Simulation summary

compound	symmetry	system	functional	remark	result	experiment
orthorhombic ScOCl	Pmmn, orthorhombic	-	r2SCAN+D3(BJ)	-	lowest optical phonon at the zone centre (negative if imaginary) 82.25 cm⁻¹	-
orthorhombic Pb₃SeTe₂	Immm, orthorhombic	+2% biaxial strain in the (001) plane	HSE	-	computed band gap 0.89 eV	-
tetragonal BeAg₂TiSe₄	I4̄2m, tetragonal	on the lattice of BeAg2TiS4	r²SCAN	-	mean distance to the nearest neighbour 2.257 Å; mean distance from the Se site to its 4 nearest neighbours 2.373 Å	-
orthorhombic BaAg₂NbS₄	I222, orthorhombic	-	HSE	without LO-TO splitting	top optical phonon 396 cm⁻¹	-
monoclinic Al₂Hf₂O₇	C2/m, monoclinic	-	HSE	-	density 6.364 g/cm³; mean distance to the nearest neighbour 1.802 Å; lattice constant a 7.511 Å; lattice constant b 7.289 Å; lattice constant c 5.238 Å; β of the conventional cell 107.9 °	-
rhombohedral NaBiS₂	R3̄m, rhombohedral	-	HSE	-	computed smallest direct gap 2.400 eV	NaBiS2 (alloy, Fm-3m): band gap = 1.4 eV (nanostructure, optical absorption)
rhombohedral Ti₂IrAl₃	R3̄m, rhombohedral	-	SevenNet-0 (machine-learned potential)	without LO-TO splitting	top optical phonon 474 cm⁻¹	-
tetragonal TaIrCoNi	I4̄m2, tetragonal	-	MACE-MPA-0 (machine-learned potential)	-	elastic constant C44 126.4 GPa; Poisson's ratio (Hill average) 0.312; longitudinal speed of sound in a polycrystal 5.044 km/s; transverse speed of sound in a polycrystal 2.635 km/s; elastic Debye temperature 369.5 K	-
Zn3InAlS6	R3m	on the lattice of Zn3GaAlS6	r2SCAN+D3(BJ)	without LO-TO splitting	top optical phonon 449 cm⁻¹	-
rhombohedral Y₆WO₁₂	R3̄, rhombohedral	+3% biaxial strain in the (11-20) plane, other dimensions held	HSE	-	computed smallest direct gap 4.704 eV	-
cubic Zn₄TeSe₃	P4̄3m, cubic	-	Stillinger-Weber (force field)	-	shear modulus (Hill average) 32.85 GPa; Young's modulus (Hill average) 85.57 GPa; highest zone-centre vibration of the computed cell 323.4 cm⁻¹; energy of mixing from ZnTe and ZnSe in the F-43m structure 17.43 meV/atom; Poisson's ratio (Hill average) 0.302; longitudinal speed of sound in a polycrystal 4.658 km/s	-
orthorhombic ScWO₄	Cmmm, orthorhombic	-	GGA-PBEsol	-	volume 11.5 Å³ per atom	-
tetragonal Co₂AlSi	P4/mmm, tetragonal	-	GGA-PBEsol	-	net moment 0.28 μB per atom	-
D022 TaAl₃	-	-	MACE-MPA-0 (machine-learned potential)	-	volume 15.3 Å³ per atom	volume = 15.75 Å³/atom (293 K, diffraction)
Mg2GeO4	Fd-3m	-	HSE	-	lattice constant a 8.247 Å; density 4.387 g/cm³; mean distance to the nearest neighbour 1.861 Å; shortest distance from Ge to its first shell of neighbours 1.779 Å; longest distance from Ge to its first shell of neighbours 1.779 Å	a = 8.248 Å (spinel), density = 4.389 g/cm³ (spinel, single crystal, 298 K)
monoclinic ZrSe₃	P2₁/m, monoclinic	+3% biaxial strain in the (001) plane, other dimensions held	GFN1-xTB (tight binding)	without LO-TO splitting	top optical phonon 259 cm⁻¹	unstrained ZrSe3 (ZrSe3 type, P21/m): highest zone-centre phonon = 302 cm⁻¹ (Ag mode, Se-Se pair stretch, Raman)
InAlSe2Te	Cm	-0.8% biaxial strain in the (001) plane	rVV10	without LO-TO splitting	top optical phonon 300 cm⁻¹	-
rhombohedral Ba₂PCl	R3̄m, rhombohedral	-	GGA-PBEsol	-	lowest optical phonon at the zone centre (negative if imaginary) 74.76 cm⁻¹	-
AgHg2AlTe4	I-42m	at 1.5 GPa	r²SCAN	-	computed smallest direct gap 0.611 eV	-
monoclinic Ga₄Al₂N₄SbP	Cm, monoclinic	-	r2SCAN+SOC	-	volume 14.6 Å³ per atom	-
Sn7Ge4Si	P3m1	-	PET-OMat-S (machine-learned potential)	-	lowest optical phonon at the zone centre (negative if imaginary) 23.15 cm⁻¹	-
PdNiAuIn	Pmmm	-1% biaxial strain in the (001) plane	HSE	doubtful	mean Fermi velocity 6.831 10⁵ m/s	-
orthorhombic Cs₄Mg₂Pb₂As₃P	Fmm2, orthorhombic	on the lattice of Cs4Mg2Cd2As3P	GGA-PBEsol	-	computed band gap 0.00 eV	-
Zr4GaO2S	P-6m2	-	r²SCAN	-	energy of formation -1.81 eV per atom	-